At the DFT-PBEsol level, Ni7Si (Fm-3m, cubic) shows an elastic constant C12 of 193.1 GPa, an elastic constant C44 of 137.6 GPa, a Poisson's ratio (Hill average) of 0.314, a longitudinal speed of sound in a polycrystal of 6.445 km/s, a transverse speed of sound in a polycrystal of 3.353 km/s and an elastic Debye temperature of 512.4 K.
At the DFT (r2SCAN) level, FeCo2Ga (Fm-3m) (at 6 GPa) shows an elastic constant C12 of 186.3 GPa, an elastic constant C44 of 168.5 GPa, a largest spin moment on one atom of 2.891 μB, a Poisson's ratio (Hill average) of 0.284, a longitudinal speed of sound in a polycrystal of 6.521 km/s and a transverse speed of sound in a polycrystal of 3.583 km/s.
According to DFT-PBEsol, Sc2Ni9Ga (P4/mmm, tetragonal) has an elastic constant C12 of 135.3 GPa, an elastic constant C13 of 152.5 GPa, an elastic constant C33 of 232.4 GPa, an elastic constant C44 of 111.6 GPa, a Poisson's ratio (Hill average) of 0.312 and a longitudinal speed of sound in a polycrystal of 5.892 km/s.
At the DFT-PBEsol level, MnCu3 (Pm-3m, cubic) (remark: not the ground state) shows an elastic constant C12 of 129.8 GPa, an elastic constant C44 of 90.94 GPa, a largest spin moment on one atom of 3.561 μB, a Poisson's ratio (Hill average) of 0.335, a longitudinal speed of sound in a polycrystal of 5.077 km/s and a transverse speed of sound in a polycrystal of 2.529 km/s.
According to DFT (r2SCAN), FeNi2Sb (Fm-3m, cubic) (remark: not the ground state) has an elastic constant C12 of 153.3 GPa, an elastic constant C44 of 73.10 GPa, a largest spin moment on one atom of 3.093 μB, a Poisson's ratio (Hill average) of 0.387, a longitudinal speed of sound in a polycrystal of 4.859 km/s and a transverse speed of sound in a polycrystal of 2.083 km/s.
When unstrained MnPtSn (cubic half-Heusler, F-43m) is measured, the ordered moment is 3.52 μB (for Mn, 2 K, powder neutron diffraction). At the DFT-PBEsol level, MnPtSn (F-43m, cubic) (lattice fixed to that of UPtSn) shows an elastic constant C12 of 19.80 GPa, an elastic constant C44 of 25.73 GPa, a largest spin moment on one atom of 4.118 μB, a Poisson's ratio (Hill average) of 0.216, a longitudinal speed of sound in a polycrystal of 2.699 km/s and a transverse speed of sound in a polycrystal of 1.625 km/s.
According to DFT-PBEsol, MnNi2Co (I4/mmm, tetragonal) has an elastic constant C12 of 176.3 GPa, an elastic constant C13 of 150.6 GPa, an elastic constant C33 of 340.5 GPa, an elastic constant C44 of 150.1 GPa, a largest spin moment on one atom of 2.542 μB and a Poisson's ratio (Hill average) of 0.275.
Experiment gives FePt (P4/mmm) an ordered moment of 2.8 μB (for Fe, by neutron diffraction, on a bulk sample). According to DFT-PBEsol, fct FePt has an elastic constant C12 of 87.32 GPa, an elastic constant C13 of 176.0 GPa, an elastic constant C33 of 344.4 GPa, an elastic constant C44 of 129.9 GPa, a largest spin moment on one atom of 2.851 μB and a Poisson's ratio (Hill average) of 0.297.
In the lab, CoPt3 (Pm-3m) shows a C44 of 102 GPa (L12 ordered (Cu3Au type), single crystal, 300 K, inelastic neutron scattering) and an ordered moment of 1.64 μB (L1_2 ordered, for Co, bulk, chemically ordered, polarized neutron scattering). At the optB88-vdW level, L12-ordered CoPt3 shows an elastic constant C12 of 183.7 GPa, an elastic constant C44 of 101.6 GPa, a largest spin moment on one atom of 1.912 μB, a Poisson's ratio (Hill average) of 0.337, a longitudinal speed of sound in a polycrystal of 4.272 km/s and a transverse speed of sound in a polycrystal of 2.118 km/s.
At the DFT-PBEsol level, Cr2SnC (R3m) shows an elastic constant C12 of 93.17 GPa, an elastic constant C13 of 113.4 GPa, an elastic constant C33 of 286.0 GPa, an elastic constant C44 of 52.45 GPa, a largest spin moment on one atom of 0.958 μB and a Poisson's ratio (Hill average) of 0.326.
According to DFT-PBEsol, MnAuCu (I4mm, tetragonal) has an elastic constant C12 of 154.0 GPa, an elastic constant C13 of 126.2 GPa, an elastic constant C33 of 236.5 GPa, an elastic constant C44 of 80.30 GPa, a largest spin moment on one atom of 3.654 μB and a magnetocrystalline anisotropy per volume (positive for an easy axis) of -1.514 MJ/m³.
At the DFT-PBEsol level, MnFe2Co (I4/mmm, tetragonal) (remark: doubtful) shows an elastic constant C12 of 144.5 GPa, an elastic constant C13 of 124.7 GPa, an elastic constant C33 of 305.9 GPa, an elastic constant C44 of 182.0 GPa, a largest spin moment on one atom of 2.243 μB and a Poisson's ratio (Hill average) of 0.203.
At the DFT-PBEsol level, FeB2 (P6/mmm, hexagonal) shows an elastic constant C12 of 234.3 GPa, an elastic constant C13 of 229.2 GPa, an elastic constant C33 of 342.1 GPa, an elastic constant C44 of 146.0 GPa, a largest spin moment on one atom of 0.567 μB and a Poisson's ratio (Hill average) of 0.299.
According to DFT-PBEsol, DyCuPb (F-43m, cubic) has an elastic constant C12 of 37.65 GPa, an elastic constant C44 of 26.04 GPa, a largest spin moment on one atom of 4.737 μB, a Poisson's ratio (Hill average) of 0.293, a longitudinal speed of sound in a polycrystal of 3.218 km/s and a transverse speed of sound in a polycrystal of 1.742 km/s.
According to DFT-PBEsol, CrMn2Co (Fm-3m, cubic) (remark: doubtful) has an elastic constant C12 of 134.3 GPa, an elastic constant C44 of 131.2 GPa, a largest spin moment on one atom of 2.339 μB and a Poisson's ratio (Hill average) of 0.256.
According to DFT (r2SCAN), Gd2C (R-3m, rhombohedral) has an elastic constant C12 of 37.05 GPa, an elastic constant C13 of 19.05 GPa, an elastic constant C33 of 64.16 GPa, an elastic constant C44 of 14.27 GPa, a largest spin moment on one atom of 7.176 μB and a Poisson's ratio (Hill average) of 0.270.
According to DFT (r2SCAN), MnNiSn (F-43m, cubic) has an elastic constant C12 of 71.83 GPa, an elastic constant C44 of 45.11 GPa, a largest spin moment on one atom of 3.889 μB, a Poisson's ratio (Hill average) of 0.307, a longitudinal speed of sound in a polycrystal of 4.653 km/s and a transverse speed of sound in a polycrystal of 2.456 km/s.
According to DFT-PBEsol, Y2CoPt (P4/mmm, tetragonal) has an elastic constant C12 of 57.19 GPa, an elastic constant C13 of 86.89 GPa, an elastic constant C33 of 173.9 GPa, an elastic constant C44 of 39.84 GPa, a largest spin moment on one atom of 0.736 μB and a Poisson's ratio (Hill average) of 0.326.
Experimentally, unstrained TiN (Fm-3m) has a Poisson's ratio of 0.25. At the DFT (r2SCAN) level, TiN (P-6m2, hexagonal) (lattice fixed to that of MoN) shows an elastic constant C12 of 149.4 GPa, an elastic constant C13 of 20.49 GPa, an elastic constant C33 of 692.5 GPa, an elastic constant C44 of 103.3 GPa, a largest spin moment on one atom of 0.719 μB and a Poisson's ratio (Hill average) of 0.214.
According to DFT (r2SCAN), Mn2SbBi (R-3m, rhombohedral) has an elastic constant C12 of 38.78 GPa, an elastic constant C13 of 50.27 GPa, an elastic constant C33 of 80.38 GPa, an elastic constant C44 of 38.27 GPa, a largest spin moment on one atom of 4.287 μB and a Poisson's ratio (Hill average) of 0.318.
According to DFT (r2SCAN), MnRhCoSi (F-43m, cubic) has an elastic constant C12 of 177.7 GPa, an elastic constant C44 of 122.4 GPa, a largest spin moment on one atom of 3.534 μB, an orbital moment of the most magnetic element of 0.016 μB, a Poisson's ratio (Hill average) of 0.311 and a longitudinal speed of sound in a polycrystal of 6.476 km/s.
At the DFT-PBEsol level, FeH3 (Pm-3m) shows an elastic constant C12 of 104.8 GPa, an elastic constant C44 of 125.4 GPa, a Poisson's ratio (Hill average) of 0.236, a longitudinal speed of sound in a polycrystal of 8.703 km/s, a transverse speed of sound in a polycrystal of 5.117 km/s and an elastic Debye temperature of 1035 K.
According to DFT (LDA), FePt2Ga (P4/mmm) has an elastic constant C12 of 208.6 GPa, an elastic constant C13 of 189.9 GPa, an elastic constant C33 of 326.6 GPa, an elastic constant C44 of 79.00 GPa, a largest spin moment on one atom of 2.733 μB and an orbital moment of the most magnetic element of 0.117 μB.
According to DFT (LDA), CrNi2Ga (P4/mmm, tetragonal) has an elastic constant C12 of 155.6 GPa, an elastic constant C13 of 181.5 GPa, an elastic constant C33 of 253.9 GPa, an elastic constant C44 of 121.5 GPa, a largest spin moment on one atom of 2.353 μB and a magnetocrystalline anisotropy (positive for an easy axis) of -0.063 meV/atom.